With PBEsol, we obtain for Cs2 K1 Rb1 S6 [#8] (remark: without LO-TO splitting) a highest zone-center phonon frequency of 464 cm-1.

Calculations on Al6 Mn5 [#71] with PBEsol yield a net magnetic moment of 0.99 μB/atom.

With rVV10, we obtain for C18H10Cl2N2O4 [#14] (P = 6 GPa) a volume of 8.5 Å³/atom. When C18H10Cl2N2O4 (P21/c) at ambient pressure is measured, the volume is 10.73 Å³/atom (300 K, diffraction).

Calculations on Al1 C1 Co1 Fe2 [#123] (P = 3 GPa) with rev-vdW-DF2+SOC yield a net magnetic moment of 0.21 μB/atom.

Calculations on Ba3HfMn2O9 [P-3m1] (+3% shear strain between [0001] and [11-20]) with r2SCAN (remark: doubtful) yield a hole mass (harmonic mean over directions) of 1.347 m_e.

With PBEsol, we obtain for Au2 Ga1 Y4 Zn1 [#166] a density of states within about 0.2 eV of the Fermi level of 0.819 states/eV per atom, a shear modulus (Hill average) of 29.04 GPa, a Young's modulus (Hill average) of 77.93 GPa, an elastic constant C11 of 129.8 GPa, an elastic constant C12 of 61.69 GPa and an elastic constant C13 of 57.96 GPa.

Calculations on Cr1 Sb2 Ti6 [#38] with PBEsol yield a longest distance from Sb to its first shell of neighbours of 2.824 Å.

Calculations on Si4 Ti1 W1 [#129] with r2SCAN yield a volume of 13.7 Å³/atom.

Calculations on Pb5SnZnSe7 [R3m] (+2% uniaxial strain along [0001]) with LDA yield a calculated band gap of 0.33 eV.

Calculations on B3 Re1 [#166] ((0001) biaxial strain, ε = -1.5%) with PBEsol yield a density of states within about 0.2 eV of the Fermi level of 0.304 states/eV per atom, an energy relative to the unstrained cell of 6.894 meV/atom and a mean in-plane stress, positive in tension of -8.297 GPa.

With HSE06, we obtain for Ag1 Nb1 O4 Zn1 [#82] ((001) biaxial strain, ε = +0.75%) a calculated band gap of 3.72 eV.

Calculations on MgTi2O4 [Cmcm] (-1.5% biaxial strain in the (001) plane) with r2SCAN yield a volume of 9.6 Å³/atom.

Calculations on SmLa2O4Cl [P4/mmm] with HSE06 yield a volume of 18.9 Å³/atom.

With PET-MAD-S 1.6+D3(BJ) (machine-learned potential), we obtain for Cr2 Ga1 Na1 O8 [#12] ((100) biaxial strain, ε = +2.4%) a volume of 13.2 Å³/atom.

With rVV10, we obtain for C1 Co1 Fe2 Lu1 [#123] (lattice parameters set to ScFe2CoC values) (remark: doubtful: the result may owe much to the strain of another method's geometry) a net magnetic moment of 0.30 μB/atom.

With LDA, we obtain for Kr [#225] (P = 2 GPa) a median energy of the optical transitions of 12.06 eV.

With PET-OMat-S+D3(BJ) (machine-learned potential), we obtain for Ag1 Na2 Se4 V1 [#121] a volume of 23.6 Å³/atom.

With HSE06, we obtain for CdHfNbC [P2/m] a volume of 16.6 Å³/atom.

With mBJ, we obtain for Cr1 O8 Si1 Y2 [#82] (lattice parameters set to Y2SiMoO8 values) a calculated band gap of 1.30 eV.

With PBEsol, we obtain for La1 O6 Ru1 Sb1 [#149] an elastic constant C44 of 58.21 GPa, a largest spin moment on one atom of 1.441 μB, a Poisson's ratio (Hill average) of 0.340, a longitudinal speed of sound in a polycrystal of 5.898 km/s, a transverse speed of sound in a polycrystal of 2.901 km/s and an elastic Debye temperature of 405.1 K.

Calculations on F6 Mg1 Ti1 [#163] with PBEsol yield a volume of 12.4 Å³/atom.

With PBEsol, we obtain for Ge1 Mn1 Zr1 [#139] (+2.25% axial strain in the [001] direction) a lattice constant a of 3.730 Å, a lattice constant c of 13.85 Å, a density of 7.541 g/cm³, a mean distance to the nearest neighbour of 2.575 Å, a shortest distance from Zr to its first shell of neighbours of 2.727 Å and a longest distance from Zr to its first shell of neighbours of 3.005 Å.

With r2SCAN, we obtain for PdPt4 [C2/m] a formation energy of -0.02 eV/atom.

Calculations on Ba6AlSbP [P-6] with PET-OMat-S (machine-learned potential) yield an elastic constant C44 of 15.33 GPa, a Poisson's ratio (Hill average) of 0.294, a longitudinal speed of sound in a polycrystal of 2.831 km/s, a transverse speed of sound in a polycrystal of 1.529 km/s and an elastic Debye temperature of 146.9 K.

With r2SCAN, we obtain for Au3 Mo2 Pd3 [#59] (remark: doubtful) a lattice constant a of 3.984 Å, a lattice constant b of 8.109 Å, a lattice constant c of 7.975 Å, a density of 14.21 g/cm³ and a mean distance to the nearest neighbour of 2.762 Å.

With r²SCAN+rVV10, we obtain for Cr2OSBr2 [Pmmn] (at 1 GPa) (remark: doubtful) a calculated band gap of 0.93 eV.

With SCAN0, we obtain for Si5 Sn1 [#13] a calculated smallest direct gap of 1.528 eV.

With HSEsol, we obtain for C1 Nb2 [#164] a volume of 13.7 Å³/atom.

With LAK, we obtain for O6 Si2 Sn1 [#5] a calculated band gap of 4.10 eV.

Calculations on C18H10S4 [#2] (P = 4 GPa) with r²SCAN+D3(BJ) yield a longest distance from S to its first shell of neighbours of 1.747 Å and a change in volume of -17.43 %.

With r2SCAN, we obtain for Ag2HgGeSe2Te2 [P1] (remark: doubtful: the gap is so narrow that the bands may be inverted) a hole mass (harmonic mean over directions) of 0.504 m_e.

Calculations on Hf3 S1 [#182] with LDA yield a density of states within about 0.2 eV of the Fermi level of 0.493 states/eV per atom, a shear modulus (Hill average) of 45.41 GPa, a Young's modulus (Hill average) of 123.6 GPa, an elastic constant C11 of 212.5 GPa, an elastic constant C12 of 111.3 GPa and an elastic constant C13 of 125.5 GPa.